Computed values

1. Tb2TeSe2 [Immm]: r²SCAN+rVV10 volume 32.0 Å³/atom
2. LaSb<sub>3</sub>S<sub>6</sub> [P2<sub>1</sub>/m, #11]: HSE06 volume 26.7 Å³/atom
3. MnPt<sub>5</sub>Ga [P4/mmm, #123]: r²SCAN volume 15.7 Å³/atom
4. In32SiP31 [P-43m]: r²SCAN+rVV10 volume 25.6 Å³/atom
5. Sr<sub>2</sub>Ag<sub>6</sub>In [P-3m1, #164]: revTPSS volume 22.4 Å³/atom
6. Ag<sub>8</sub>Mg<sub>3</sub>Ga<sub>4</sub>WF<sub>28</sub> [P1, #1]: HSEsol volume 12.9 Å³/atom
7. YZn3Ga [I4mm]: r²SCAN volume 17.8 Å³/atom
8. Mg<sub>2</sub>Ag<sub>6</sub>Al [P4<sub>2</sub>/mnm, #136]: r²SCAN volume 17.1 Å³/atom
9. GaMoO<sub>4</sub> [I4<sub>1</sub>md, #109]: r²SCAN+U volume 10.6 Å³/atom
10. Ru5Si3 [Pbam]: r²SCAN volume 12.9 Å³/atom
11. Ag<sub>2</sub>CdSiTe<sub>4</sub> [I-4, #82]: r²SCAN+rVV10 volume 31.0 Å³/atom
12. MnHf<sub>3</sub>S<sub>8</sub> [R-3m, #166]: r²SCAN+rVV10 volume 21.9 Å³/atom
13. Hg(SCN)2 [C2/m]: optB86b-vdW volume 19.6 Å³/atom; vs lab value: volume 20.12 Å³/atom (diffraction)
14. Y<sub>2</sub>GaSbO<sub>7</sub> [Imma, #74]: r²SCAN volume 12.0 Å³/atom
15. PtSbP [Pbca, #61], spin-restricted: r²SCAN+rVV10 volume 19.3 Å³/atom
16. La<sub>2</sub>CuTe<sub>4</sub> [P2<sub>1</sub>, #4]: r²SCAN+rVV10 volume 30.2 Å³/atom
17. L21 Co<sub>2</sub>ZrAl: r²SCAN+rVV10 volume 13.9 Å³/atom
18. anti-K2NiF4-type Sr<sub>4</sub>Sb<sub>2</sub>O: r²SCAN volume 30.6 Å³/atom
19. Rb<sub>24</sub>La<sub>7</sub>TiSb<sub>16</sub>O<sub>48</sub> [C2/m, #12]: r²SCAN volume 21.1 Å³/atom
20. NaLaScSbO<sub>6</sub> [Pc, #7]: HSE06 volume 12.5 Å³/atom
21. Sc<sub>3</sub>ZrN<sub>3</sub> [I-43m, #217]: r²SCAN volume 13.3 Å³/atom
22. inverse perovskite Sr<sub>3</sub>SnO: r²SCAN volume 27.3 Å³/atom
23. Ba<sub>2</sub>ZnS<sub>3</sub> [Pnma, #62]: r²SCAN volume 26.9 Å³/atom; vs lab value: volume 26.74 Å³/atom (diffraction)
24. Pb<sub>3</sub>O<sub>2</sub>Br<sub>2</sub> [Pnma, #62]: r²SCAN volume 26.2 Å³/atom; vs lab value: volume 25.20 Å³/atom (diffraction)
25. MgScAlO<sub>4</sub> [R3m, #160]: r²SCAN+rVV10 volume 10.7 Å³/atom
26. Zr<sub>2</sub>Au [I4/mmm, #139]: r²SCAN volume 21.1 Å³/atom; vs lab value: volume 20.52 Å³/atom (diffraction)
27. Al<sub>3</sub>BC [P6<sub>3</sub>cm, #185]: HSEsol volume 11.9 Å³/atom
28. LuIrSi [Pnma, #62]: r²SCAN volume 17.0 Å³/atom; vs lab value: volume 16.97 Å³/atom (diffraction)
29. FeRu3O8 [Immm]: r²SCAN volume 10.4 Å³/atom
30. Ca<sub>3</sub>TeO<sub>6</sub> [R-3, #148]: r²SCAN volume 14.1 Å³/atom
31. SrZn<sub>2</sub>O<sub>3</sub> [Immm, #71]: r²SCAN volume 12.3 Å³/atom
32. Fe<sub>2</sub>Rh [Cmcm, #63]: r²SCAN volume 12.9 Å³/atom